compound	symmetry	case	method	mean atomic volume [A^3/atom]	measured
Gd₂Zn₆Ge₃	P-62m	-	r²SCAN	18.0	volume 18.29 Å³/atom (diffraction)
Cu₃VO₆	Cmc2₁	-	r2SCAN+U	12.5	-
AsSeS	C2/m	-	r2SCAN+D4	22.8	-
Ca2Ti3O8	C2/m	-	HSE	12.3	-
Tb5Te6	C2/m	-	r2SCAN+rVV10	31.3	-
Ca2InPN4	P21	-	r²SCAN	13.5	-
Pd₅SnSe₂	I4/mmm	-	r2SCAN+rVV10	18.0	-
GaSbS₄	P2/m	-	vdW-DF3-opt2	21.1	-
VS₂I₂	P-1	-	r2SCAN+rVV10	27.6	-
Ca₅Ga₂Bi	I4/mcm	-	r²SCAN	29.9	-
sulvanite Cu3VS4	P-43m	-	r²SCAN	19.4	volume 19.59 Å³/atom (diffraction)
Ga₄SnSe₇	Pc	-	r2SCAN+rVV10	26.4	volume 26.25 Å³/atom (293 K, diffraction)
ZnHPO4·H2O	P-1	-	r2SCAN+rVV10	9.3	-
Rb₂Cu₂SnTe₄	Fmm2	-	r²SCAN	31.7	-
Sb₂Se₂S	R-3m	spin polarization neglected	HSE06+D3	24.8	-
SmAsO4	I41/a	-	r²SCAN	12.3	-